Calculated properties

At the DFT-HSE06 level, Be3Sb2 [P-3m1] shows a computed bandgap energy of 0.0 eV.
According to DFT-PBEsol, triclinic BiSb5WO12 [No. 1] has a polycrystalline longitudinal sound velocity of 3.122 km/s, a shear sound speed (polycrystalline) of 1.751 km/s and an elastic Debye temperature θD of 234.1 K.
According to DFT (LDA), monoclinic RhTeS2 [No. 12] has a N(E) within ~0.2 eV of EF of 0.297 states/eV per atom and an avg. Fermi velocity vF of 6.110 10⁵ m/s.
According to DFT (LDA), rhombohedral SiGe3 [No. 160] has a V/N of 22 Å3/atom.
According to DFT-HSE06, C15 LaCo2 [Fd-3m] has a frequency of the lowest Γ-point optical mode (negative values denote imaginary frequencies) of 89.49 cm^-1.
According to rVV10, rhombohedral Sr2SBr2 [No. 166] has a hole effective mass (harmonic mean over directions) of 0.802 m₀, a G_Hill of 12.18 GPa, a Young's modulus (Voigt–Reuss–Hill average) of 31.13 GPa, a stiffness matrix element C11 of 52.11 GPa and a stiffness matrix element C12 of 15.32 GPa.
At the r2SCAN+rVV10 level, tetragonal ZrNi2Si2 [No. 139] (+0.75% uniaxial deformation along [001]) shows a N(E) within ~0.2 eV of EF of 0.553 states/eV per atom, a ΔE vs. the undeformed cell of 0.470 meV/atom and an applied uniaxial stress (σ > 0 for tension) of 1.375 GPa.
At the DD-RSH-CAM level, rhombohedral Sr2SSe [No. 166] shows a computed minimum direct energy gap of 4.350 eV.
According to r2SCAN+SOC, orthorhombic TiRu2AgAl2 [No. 65] (at the lattice parameters of TiRu2RhAl2) has a N(E) within ~0.2 eV of EF of 0.526 states/eV per atom.
At the mTASK level, MgCd3S2Se2 [R3m] (-1% biaxial strain in the (0001) plane) shows a computed minimum direct energy gap of 1.576 eV.
According to PET-OMAD-S+D3(BJ) (machine-learned potential), monoclinic KNaTeBr4Cl2 [No. 5] (remark: doubtful: it relaxed to a cell whose proportions differ from the given one's by over 8%) has a V/N of 31 Å3/atom.
According to DFT (LDA), rhombohedral Ga3AlAs2Sb2 [No. 160] has a computed bandgap energy of 0.0 eV.
According to DFT-r2SCAN, tetragonal Rb2AsCl5 [No. 107] has a V/N of 31 Å3/atom.
At the mBEEF level, hexagonal Sn2S [No. 194] shows a V/N of 24 Å3/atom.
At the vdW-DF-cx level, NiAs-type BeTe [No. 194] shows a N(E) within ~0.2 eV of EF of 0.167 states/eV per atom, an avg. Fermi velocity vF of 5.345 10⁵ m/s and an energy relative to zinc blende of 419.5 meV/atom.
At the DFT-HSE06 level, cubic W3Ta [No. 223] (remark: doubtful) shows a N(E) within ~0.2 eV of EF of 0.624 states/eV per atom.
According to DFT-r2SCAN, orthorhombic Rb4AlGa3Si2Ge2 [No. 44] (remark: without LO-TO splitting) has a maximum zone-center phonon frequency (no LO-TO splitting) of 436 cm^-1.
At the DFT-HSE06 level, PbCd2S2Se [Cmc21] shows a frequency of the lowest Γ-point optical mode (negative values denote imaginary frequencies) of 38.59 cm^-1.
At the DFT-PBEsol level, In2GaAl2P5 [I-4m2] shows a bulk modulus B0 of 78 GPa.
According to DFT-r2SCAN, tetragonal SrN2 [No. 139] has a V/N of 15 Å3/atom.
At the N12 level, trigonal Cd4Zn2Se5Te [No. 156] (1 GPa) shows a V/N of 27 Å3/atom.
According to DFT-r2SCAN, orthorhombic InAl3N4 [No. 38] has a computed bandgap energy of 2.4 eV.
According to WC, tetragonal La2PtGa [No. 123] has an avg. Fermi velocity vF of 3.899 10⁵ m/s.
According to DFT-r2SCAN, orthorhombic CdZnTe2 [No. 31] has a computed bandgap energy of 1.4 eV.
According to GW (G0W0 from r2SCAN), SrSi2-type BaSi2 (+1.5% uniaxial deformation along [001]) (remark: doubtful) has a computed minimum direct energy gap of 0.330 eV. Measurements on BaSi2 (Pnma) find a smallest direct gap of 1.39 eV (film, 500 nm, 295 K, direct absorption edge from photocurrent spectrum).
At the DFT-PBEsol level, triclinic MgCdSeS [No. 1] shows an average electronic part of the relative permittivity of 5.918 and a long-wavelength refractive index n∞ averaged over polarisation directions of 2.433.
At the PET-MAD-S 1.6+D3(BJ) (machine-learned potential) level, trigonal PdO2 [No. 164] (remark: without LO-TO splitting) shows a maximum zone-center phonon frequency (no LO-TO splitting) of 558 cm^-1.
According to DFT-PBEsol, Al2NP [P-4m2] (-0.8% uniaxial strain along [100]) has a unit-cell parameter c of 4.903 Å, a crystal density of 2.790 g cm⁻³, an average distance from each atom to its closest neighbor of 2.055 Å, a shortest Al–X distance (X in the first shell) of 1.974 Å, a maximum distance from Al to its first-shell neighbors of 1.982 Å and a mean ε_trans of 0.282 %.
At the DFT-HSE06 level, orthorhombic BAlAs2 [No. 25] shows a maximum distance from As to its first-shell neighbors of 2.426 Å.
At the DD-RSH-CAM level, rhombohedral Al2GaP3 [No. 146] shows a computed bandgap energy of 2.5 eV.
According to PET-OMAD-S (machine-learned potential), monoclinic Al4N3P [No. 6] (+3% isotropic strain within the (001) plane) has a ΔE vs. the undeformed cell of 18.72 meV/atom and an average of the two in-plane principal stresses (tension taken as positive) of 7.720 GPa.
According to DFT-r2SCAN, LaCrO3 [R-3c] (remark: not the ground state) has a frequency of the lowest Γ-point optical mode (negative values denote imaginary frequencies) of 49.36 cm^-1.